With r2SCAN, we obtain for CoCrO3 (R3c, no. 161) a volume per atom of 9.1 Å3/atom.
Calculations on IrSiV6 (Pm-3, no. 200) with r2SCAN yield a density of 8.31 g/cm³, an energy above the convex hull of competing phases of 19 meV per atom, an E_coh per atom of 5.49 eV atom⁻¹ and a total density of states (TDOS) at E_F of 1.04 per eV per atom.
Calculations on Pr3HfAs2F7 (R3m) with r2SCAN yield a volume per atom of 16.1 Å3/atom.
Calculations on a (010)-oriented surface of HfTiO4 (hafnium titanate) (C2/c, no. 15) with r2SCAN yield an ionisation energy of 8.29 eV.
Calculations on Nd2MgTiO6 (P21/c) with derived from HSE06, and from the Bethe-Salpeter equation (on r²SCAN's bands, from G0W0's gap), with any spin-orbit correction yield a first bright exciton energy with spin-orbit correction of 4.70 eV.
Calculations on FrH (francium hydride) (Fm-3m, no. 225) with r²SCAN with independent particles and HSE06's gap, at 589 nm yield a double refraction at 589 nm (if that is longer than the direct-gap wavelength) of 0.000 and a n at 589 nm (for ħω < direct E_g) of 1.86.
With r²SCAN, from the Fermi surface, we obtain for TiGa3 (I4/mmm) a ⟨ω_p⟩ of 4.28 eV.
Calculations on SrCuO3 (Pm-3m) with r2SCAN yield a smallest principal plasma frequency ħω_p of 4.86 eV, a ratio of the second-largest to the largest principal plasma energy of 1, a solar-weighted absorptance of a planar surface of 32 %, a daylight transmittance at a film thickness of 200 nm of 0.00 %, a quasi-static Q_LSPR (−ε_1/ε_2) at 555 nm of 1.03 and a reflectivity R(λ = 555 nm) of 63 %.
With r2SCAN, we obtain for hexagonal rhenium diboride a volume per atom of 9.1 Å3/atom. Experiment gives it a volume of 9.08 Å³/atom (diffraction).
With r2SCAN, we obtain for the (101) surface of Pb2FeRuO6 (I4mm) (remark: may be polar) a surface energy of 0.89 J/m².
Calculations on As4PdS2Se6Tl2 (P-1, no. 2) with HSE06 yield a calculated minimum direct band gap of 1.61 eV and a calculated E_g (with SOC) of 1.49 eV.
With r²SCAN+rVV10, we obtain for O20Sb4Si4SrTl2 (P-31m, no. 162) a shear modulus of 31 GPa and a Young modulus of 79 GPa.
Calculations on a (0001)-oriented surface of CuPS (P31, no. 144) with r²SCAN+rVV10 (remark: may be polar) yield a surface energy of 0.69 J/m².
With r2SCAN, we obtain for the (101) surface of WB6O12 (Pnnm) a surface energy of 0.62 J/m².
With r²SCAN+rVV10, we obtain for a (0001)-oriented surface of Ge3In2S2Si (P3m1, no. 156) a surface energy of 0.13 J/m².
With r²SCAN, with half a hole, we obtain for BN (F-43m) (element: B, hole: half) a B K-edge position E_0 (first inflection, half core hole) of 194.7 eV, a photon energy of the first B 1s absorption maximum with half a core electron removed of 197.8 eV, a half-core-hole B K-edge XANES first-peak cross-section of 5.190 Mb and an energy of the strongest B K-edge peak with a half core hole of 197.8 eV.
With r²SCAN+U, we obtain for CrGeMoO6 (P42nm, no. 102) a volume per atom of 10.1 Å3/atom.
With r²SCAN+U, we obtain for Gd2CuO4 (I4/mmm) a min. optical phonon freq. (Γ point) of 112 cm-1.
With r2SCAN, we obtain for Ca2O8Pt3 (R-3m, no. 166) a volume per atom of 13.2 Å3/atom. In the lab, it shows a volume of 13.13 Å³/atom (diffraction).
Calculations on Hg2O6S2 (P-1, no. 2) with rev-vdW-DF2 yield a density of 5.75 g/cm³.
Calculations on Sc2SiBSe (P-6m2) with r²SCAN, harmonic yield a lowest zone-center optical phonon frequency from r2SCAN (imaginary modes shown as negative) of 169 cm-1, an ω_max(Γ) (r2SCAN, no LO-TO splitting) of 667 cm-1, a lowest r2SCAN vibrational frequency among modes that double the unit cell (negative for an imaginary mode) of 100 cm-1, a softest unstable phonon frequency calculated with the r2SCAN functional (negative, or 0 if there is none) of 0 cm-1, a highest phonon frequency calculated with r2SCAN of 672 cm-1 and an average phonon frequency ⟨ω⟩ calculated with r2SCAN of 294 cm-1.
With derived from AMSET without the carriers' screening of phonons (r²SCAN's bands fitted to HSE06's, with spin-orbit coupling), and from the phonons' Boltzmann equation (r²SCAN+rVV10), we obtain for ScSe3Si (R-3, no. 148) (temperature: 300) a ZT at optimal n-type doping (T = 300 K, calculated κ_L) of 0.04.
Calculations on Ba2Nb5O9 (P4/mmm, no. 123) with r²SCAN+rVV10 yield a shear modulus of 119 GPa and a Young modulus of 298 GPa.
With Boltzmann equation in r²SCAN, we obtain for B4WY (Pbam, no. 55) (temperature: 300) a lattice thermal conductivity (κ_xx + κ_yy + κ_zz)/3 at 300 K in r2SCAN of 42.1 W/(m K), a lowest principal lattice thermal conductivity at 300 K from the phonon Boltzmann equation with r2SCAN force constants of 33.59 W/(m K), a κ_ph anisotropy ratio (max/min, 300 K, r2SCAN-BTE) of 1.65, a r2SCAN BTE mode-averaged phonon linewidth normalized by frequency at 300 K of 0.37 % and a fractional contribution of intermode tunnelling to κ_ph at T = 300 K from the phonon Boltzmann equation in r2SCAN of 0.58 %.
With r²SCAN+rVV10, we obtain for AlAsSeZn (R3m, no. 160) a net magnetic moment μ of 0.00 μ_B/atom.
Calculations on Cu6NbTaTe8 (F-43m, no. 216) with r2SCAN yield a density of 6.57 g/cm³, an energy above the convex hull of competing phases of 0 meV per atom and an E_coh per atom of 3.84 eV atom⁻¹.
With r²SCAN, for the best-conducting or the mean polarisation, we obtain for Mo3NaTe3 (P63/m, no. 176) a photon energy at which the interband ε_2 reaches 1 for the best-conducting or the mean polarization of 1.28 eV and an E_pl of the lowest plasmon mode (best-conducting or average polarization) of 0.65 eV.
With r²SCAN+U, we obtain for Mg2NiO3 (P-3m1) (temperature: 300) (remark: without scattering by spins) a r2SCAN+U Boltzmann-transport lattice thermal conductivity κ_l along the highest-κ direction at 300 K of 27.48 W/(m K), an orientation-averaged κ_ph at 300 K with all elements monoisotopic (Boltzmann transport, r2SCAN with a Hubbard U correction) of 26.26 W/(m K), a lattice thermal conductivity along the a axis at 300 K from the Boltzmann transport equation with r2SCAN+U of 27.48 W/(m K), a κ_lat,b (300 K, BTE, r²SCAN+U) of 27.48 W/(m K) and a r²SCAN+U Boltzmann transport lattice thermal conductivity κ_lat along [001] at 300 K of 18.81 W/(m K).
With r²SCAN+rVV10, we obtain for a (001)-oriented surface of GaO6Sb3 (P21, no. 4) a surface energy of 0.34 J/m².
Calculations on HgCd2ZnSb4 (P21) with r2SCAN yield a density of 7.20 g/cm³, an energy above the convex hull of competing phases of 37 meV per atom and an E_coh per atom of 1.84 eV atom⁻¹.
Calculations on MgCr2O4 (magnesium chromite) (Fd-3m, no. 227) (temperature: 600) with HSE06 (remark: without scattering by spins) yield a lattice contribution to the thermal conductivity at 600 K, maximum over all directions (Boltzmann transport, HSE06) of 24.55 W/(m K), a directionally averaged lattice thermal conductivity κ_L of the isotopically pure crystal at 600 K from the HSE06 phonon BTE of 24.87 W/(m K), a HSE06 lattice thermal conductivity in the a direction at 600 K from the phonon BTE of 24.55 W/(m K), a HSE06 phonon thermal conductivity in the b direction at 600 K from Boltzmann transport theory of 24.55 W/(m K) and a lattice thermal cond. κ_latt ∥ c (T = 600 K, HSE06, Boltzmann eq.) of 24.55 W/(m K).
With derived from AMSET without the carriers' screening of phonons (r²SCAN's bands fitted to HSE06's, with spin-orbit coupling), and from the phonons' Boltzmann equation (r²SCAN), we obtain for olivine-type GeMg2Se4 a p-type zT_max at 900 K with κ_lat extrapolated from 300 K of 0.29.